{"formula": "TcO(SO4)", "sg": "Cmc2_1", "xc": "r2SCAN meta-GGA", "V/N [Å³ per atom]": 13.5}
{"formula": "RbAl(SeO4)2", "sg": "P-1", "xc": "r2SCAN meta-GGA", "heat of formation [eV atom⁻¹]": -1.40}
{"formula": "CoPt3O4", "sg": "C2/m", "xc": "r²SCAN+U", "remark": "the magnetic order is undecided", "magnetic moment [Bohr magnetons per atom]": 0.00}
{"formula": "CrNbO4", "sg": "Cmmm", "xc": "r²SCAN+U", "highest magnetic moment on any atom [μ_B]": 2.44, "saturation magnetic polarisation J_s [T]": 0.00, "energy of the lowest non-ferromagnetic order relative to the ferromagnetic state [meV per magnetic atom]": -8}
{"formula": "LiVO2", "sg": "P6_3mc", "xc": "r2SCAN meta-GGA", "V/N [Å³ per atom]": 8.8}
{"formula": "Pb3W2Tc2O13", "sg": "P1", "xc": "r²SCAN+U", "theoretical E_g [eV]": 1.07}
{"formula": "Li2HfN2", "sg": "P4_2/nnm", "xc": "r2SCAN meta-GGA", "heat of formation [eV atom⁻¹]": -1.00}
{"formula": "Al2SiCN2", "sg": "P6_3mc", "xc": "r2SCAN meta-GGA", "magnetic moment [Bohr magnetons per atom]": 0.00}
{"formula": "LiMgPdSb", "sg": "F-43m", "xc": "DFT (PBE)", "magnetic moment [Bohr magnetons per atom]": 0.00}
{"formula": "wurtzite ZnTe", "xc": "HSE06 hybrid DFT", "theoretical direct band gap [eV]": 2.35, "experiment": "ZnTe (P63mc): band gap = 2.3 eV (nanostructure, micro-photoluminescence of single nanowires at room temperature)"}
{"formula": "LiNiO2", "sg": "I41/amd", "xc": "r²SCAN+U", "highest magnetic moment on any atom [μ_B]": 0.98, "saturation magnetic polarisation J_s [T]": 0.00, "energy of the lowest non-ferromagnetic order relative to the ferromagnetic state [meV per magnetic atom]": -7}
{"formula": "DyIr2Si", "sg": "I4_1/amd", "xc": "DFT (PBE)", "remark": "4f moments left out", "magnetic moment [Bohr magnetons per atom]": 0.00}